Simulation summary

TiZrLiAs (space group P4/nmm) by r²SCAN => ΔE_f -0.73 eV atom⁻¹
ReCrBaO6 (space group F-43m) by r2SCAN+U => ΔE_f -2.31 eV atom⁻¹
MnSeO3 (space group Pnma) by r2SCAN+U => ΔE_f -1.44 eV atom⁻¹; vs experiment: MnSeO3 (amorphous): formation enthalpy = -165.9 kcal/mol (298 K, solution calorimetry)
Sr2Sb (space group I4/mmm) by the RPA on formation and cohesion (on PBEsol's orbitals) => RPA energy of formation ΔE_f -0.98 eV atom⁻¹, atomisation energy per atom within the random phase approximation (RPA) 2.88 eV atom⁻¹
dichromium pentoxide (space group C2/m) by HSE => magnetic moment per atom 0.00 μ_B/atom
Na(HF)2F·H2O (space group C2221) by r2SCAN+rVV10 => volume 9.8 Å³ per atom
HgRhDy2 (space group Fm-3m) by r²SCAN (remark: 4f moments left out) => magnetic moment per atom 0.00 μ_B/atom
LiNiCrB2O6 (space group R3) by r2SCAN+U => ΔE_f -2.21 eV atom⁻¹
perovskite NiYbO3 (space group P21/c) by r2SCAN+U => ΔE_f -2.28 eV atom⁻¹
Pb3I5Cl (space group P2/m) by GGA-PBE => ΔE_f -0.75 eV atom⁻¹
Na3NiF6 (space group P21/c) by r2SCAN+U => density 3.38 g/cm3, energy relative to competing phases -18 meV atom⁻¹
BeCl2 (space group P-43n) by r2SCAN0 => volume 26.1 Å³ per atom; vs experiment: BeCl2 (Ibam): volume = 22.58 Å³/atom (diffraction)
Os2EuGe2 (space group I4/mmm) by r²SCAN => ΔE_f -0.34 eV atom⁻¹
ordered CsI0.75Cl0.25 (space group P4/mmm) by r²SCAN => volume 45.5 Å³ per atom
Tl2RhLi (space group P4/mmm) by r²SCAN (remark: the magnetic order is undecided) => magnetic moment per atom 0.07 μ_B/atom
Mg4CdTe5 (space group R3m) by r²SCAN => energy relative to competing phases 0 meV atom⁻¹
TlLuTa2O8 (space group C2) by HSE => calculated direct band gap 3.41 eV
YNaRb2H6 (space group Fm-3m) by GGA-PBE => magnetic moment per atom 0.00 μ_B/atom
Tl2Ba2CaCu2O8 (space group I4/mmm) by r²SCAN => ΔE_f -1.71 eV atom⁻¹
Nb5Si2B (space group Ima2) by GGA-PBE => volume 15.3 Å³ per atom
NaTl2CrF6 (space group Fm-3m) by r²SCAN => max. atomic moment 2.40 Bohr magnetons, J_s 0.23 T, energetic preference for ferromagnetism over the lowest-lying alternative ordering 0.0 meV per magnetic atom
Co9U3Ge2B4 (space group P6/mmm) by r²SCAN => volume 11.8 Å³ per atom
V3Ta2P (space group P63/mmc) by r²SCAN => ΔE_f -0.50 eV atom⁻¹
AlZnZr (space group Imma) by r²SCAN => volume 17.0 Å³ per atom
BeHf4N5 (space group R3m) by r²SCAN => density 11.75 g/cm3, energy relative to competing phases 151 meV atom⁻¹, energy of cohesion 6.96 eV atom⁻¹, DOS(E_F) 0.23 per eV per atom
Y3SbTe2Cl2 (space group Cmmm) by r2SCAN+rVV10 => calculated difference between the minimum direct gap and the fundamental band gap of the freestanding monolayer 0.48 eV, monolayer ionization potential 5.19 eV, ΔE_vac across an isolated layer 0.00 eV, calculated band gap shift of the free-standing single layer relative to the bulk 0.04 eV, total magnetic moment per area of an isolated single layer 0 μB per nm²
RuFeP4 (space group P2/m) by r²SCAN => volume 13.6 Å³ per atom
Bi4CuMn4 (space group P-3m1) by r2SCAN+rVV10 => max. atomic moment 4.17 Bohr magnetons, J_s 0.94 T, absolute DOS spin polarization at E_F 15 %, energetic preference for ferromagnetism over the lowest-lying alternative ordering 38.7 meV per magnetic atom
Sn6V6Th (space group P6/mmm) by r2SCAN+rVV10 => magnetic moment per atom 0.00 μ_B/atom
ordered In0.5Al0.5P (space group Pna21) by r2SCANh => magnetic moment per atom 0.00 μ_B/atom
RbYS2 (space group R-3m) by r²SCAN => ion-clamped dielectric constant (r²SCAN) 4.44
RhAgF4 (space group P-421m) by HSE => calculated direct band gap 2.92 eV